Computed values

CaFeO$_3$ in Pnma, (100) face, 5.3 Å thick film by r2SCAN+rVV10 -> surface formation energy 1.14 J/m2
CsAcTe2 in R-3m, (11-20) surface, 4.8 Å film by r2SCAN meta-GGA -> theoretical E$_g$ (direct) 2.770 eV
ordered Mg$_{0.5}$Cd$_{0.5}$Te in Cm, (010) face, 11.4 Å thick film by BLYP -> theoretical E$_{gap}$ 1.99 eV
Co$_2$AlSi$_2$ in P$\bar{3}$m1, aluminum-site chromium (CrAl), site fraction 1/6 by r2SCAN+rVV10 -> substitution energy 1.66 eV
MoMnFeAl in P4mm, manganese-site copper (CuMn), site fraction 1/8 by DFT (PBEsol) -> average DOS within approximately ±0.4 eV of the Fermi level 0.680 states/eV per atom
CoNiAs in P$\bar{6}$2m, neutral hydrogen at an interstitial site (H$_{i}$), periodic cell with 27 atoms by DFT-LDA -> average DOS within approximately ±0.4 eV of the Fermi level 0.781 states/eV per atom
ordered Mg$_{0.25}$Zn$_{0.75}$S in I$\bar{4}$2m, sulfur-site antimony (SbS), site fraction 1/16 by r2SCAN meta-GGA (remark: doubtful) -> theoretical largest gap near E$_F$ 1.676 eV; vs measured: Mg0.25Zn0.75S (alloy, P63mc): band gap = 3.95 eV (film, 300 K, optical transmission)
Si7C3Ge4 in P1, Bi substituting for Si (site 6 of 7), 1 in 14 by HSE06 hybrid DFT -> average DOS within approximately ±0.4 eV of the Fermi level 0.081 states/eV per atom
BaPdSn3 in I4mm, neutral Sn vacancy (8-fold site), 25-atom cell, from the pure elements by PET-MAD-S 1.6 (machine-learned potential) -> defect formation enthalpy ΔH$_f$ 1.27 eV
ZrNbMo$_2$Cr$_4$C$_4$ in I4mm by PET-OMat-S (machine-learned potential) -> S-wave velocity of the polycrystalline material 4.230 km s⁻¹, Debye temperature from elastic constants 618.1 K
Pd$_2$Si in P31m, silicon-site gallium (GaSi) (site 2 of 2), site fraction 1/9 by rMS-RPBEl (remark: doubtful: it includes the strain energy of another functional's geometry) -> substitution energy 0.08 eV
LiSr$_3$Ru$_2$O$_9$ in P$\bar{3}$, strontium-site calcium (CaSr) (site 1 of 2), site fraction 1/9 by DFT (PBEsol) -> average DOS within approximately ±0.4 eV of the Fermi level 0.565 states/eV per atom
KBr$_3$ in R$\bar{3}$m, neutral bromine-site vacancy (VBr) (4-fold site), 32-site supercell, μ_Br at the Br-rich limit by DFT (PBEsol) -> defect formation enthalpy ΔH$_f$ 1.39 eV
Mo$_2$Ir$_3$Rh$_3$ in P$\bar{6}$m2, iridium-site iron (FeIr), site fraction 1/9 by HSE06 hybrid DFT -> average DOS within approximately ±0.4 eV of the Fermi level 0.521 states/eV per atom, spin polarisation of the electronic states near the Fermi level -3.85 %, net magnetic moment of the simulation cell (spin only) 0.693 μ_B, maximum site-projected spin moment 3.196 μ_B
Pt$_3$Pd in P6$_3$/mmc, (0001) face, 7.0 Å thick film by v2-sregTM -> vacuum work function 5.77 eV
La2AsTe in P4/mmm, (110) surface, 12.5 Å film by r2SCAN+SOC -> vacuum work function 2.81 eV